Calculated properties

| Compound | Space group | Case | Functional | Remark | Result | experiment |
|---|---|---|---|---|---|---|
| Mn2Fe3Al3 | Immm | (001) surface | r²SCAN | - | surface energy 1.90 J/m² | - |
| BaCu2Se2 | I4/mmm | - | r²SCAN | - | density 6.52 g/cm³; energy above competing phases 28 meV/atom; cohesive energy 4.00 eV/atom | - |
| trilithium tantalate(110) surface | #13 | - | r²SCAN | - | surface energy 0.97 J/m² | - |
| Fe4CoSiB2(112) surface | #140 | - | r²SCAN | - | surface energy 2.24 J/m² | - |
| Ca3SbN | Pm-3m | (110) surface | r²SCAN | - | surface energy 1.01 J/m² | - |
| CaFe2O4-type CaCo2O4 | - | - | fully quasi-harmonic phonons in HSE06 (with r2SCAN's k-mesh correction) | - | mean linear thermal expansion at 300 K in the full quasi-harmonic approximation by HSE06 7.2 10⁻⁶/K | - |
| Sr6Mg23 | Fm-3m | (331) surface | r²SCAN | - | surface energy 0.72 J/m² | - |
| Ca2CdSe3 | Cc | - | r2SCAN+rVV10 | - | lattice thermal conductivity in its best direction at 300 K by the Boltzmann equation in r2SCAN 1.91 W/(m K) | - |
| InTaO3(001) surface | #12 | - | r2SCAN+rVV10 | may be polar | surface energy 0.77 J/m² | - |
| CaMg2UN4 | #139 | - | r²SCAN | - | formation energy -1.33 eV per atom | - |
| wurtzite-stannite Cu2MnGeS4 | - | - | r²SCAN | - | density 4.18 g/cm³; energy above competing phases 0 meV/atom; cohesive energy 3.93 eV/atom | density = 4.11 g/cm³ (orthorhombic, X-ray density) |
| MgCoNi | #74 | - | revTPSS | - | volume 12.9 Å³ per atom | - |
| ZrCoP | #62 | - | Meep, on r2SCAN+rVV10 | - | wire-grid extinction ratio at 193 nm 26.9 dB; wire-grid transmittance at 193 nm 29 % | - |
| Bi3ScS6(20-1) surface | #11 | - | r2SCAN+rVV10 | - | surface energy 0.43 J/m² | - |
| HgPb2Sb2 | #166 | - | r2SCAN+rVV10 | - | ratio of the second-greatest to the greatest of the three principal plasma energies 0.99; share of sunlight that a flat surface absorbs 16 %; transmittance of daylight through a film 10 nm thick 18 %; plasmonic quality −ε1/ε2 at 633 nm 1.22; reflectance at 633 nm 80 %; contrast of the reflectance between polarisations at 633 nm 8 points | - |
| polonium(IV) oxide | #225 | - | PBE0 | - | formation energy -0.85 eV per atom | formation enthalpy = -60 kcal/mol (298 K) |
| ZnInON | #29 | - | evGW0 from r2SCAN | - | least direct gap by evGW0 1.42 eV | - |
| Lu5SbTe5 | #12 | - | r²SCAN | - | shear modulus 35 GPa; Young's modulus 87 GPa | - |
| Mn3Pd5 | #65 | double counting: fixed, bands: pbesol, kelvin: 600 | PBEsol+DMFT at 600 K with a fixed double counting | - | resistivity's change with a tenth of the assumed scattering rate 23 %; paramagnet's power factor at 600 K by DMFT 8.2 μW/(cm K²); paramagnet's electronic thermal conductivity at 600 K by DMFT 16.2 W/(m K) | - |
| Hf3Co8Cu | R3m | (10-17) surface | r²SCAN | - | surface energy 2.50 J/m² | - |
| CuMgGaSe3 | #8 | - | r²SCAN | - | electronic permittivity by r2SCAN 7.22 | - |
| elemental phosphorus | #2 | - | HSE06+D3 | - | volume 23.0 Å³ per atom | volume = 26.47 Å³/atom (158 K, diffraction) |
| Ba3Y4O9 | #155 | - | r2SCAN0 | - | computed least direct gap 5.82 eV; density 5.61 g/cm³; energy above competing phases 27 meV/atom | Ba3Y4O9 (R3): band gap = 5.59 eV (powder, diffuse reflectance) |
| ordered Hf0.5Zr0.5C | #123 | - | r2SCAN+rVV10 | - | spin polarisation of the current, negative for the minority spin 0.00 %; root-mean-square Fermi velocity 6.56 10⁵ m/s; lowest plasma frequency of any direction 3.23 eV; resistivity times mean free path 31.8 10⁻¹⁶ Ω m²; resistivity times mean free path, along the best axis 29.1 10⁻¹⁶ Ω m²; resistivity times mean free path, along the worst axis 33.3 10⁻¹⁶ Ω m² | - |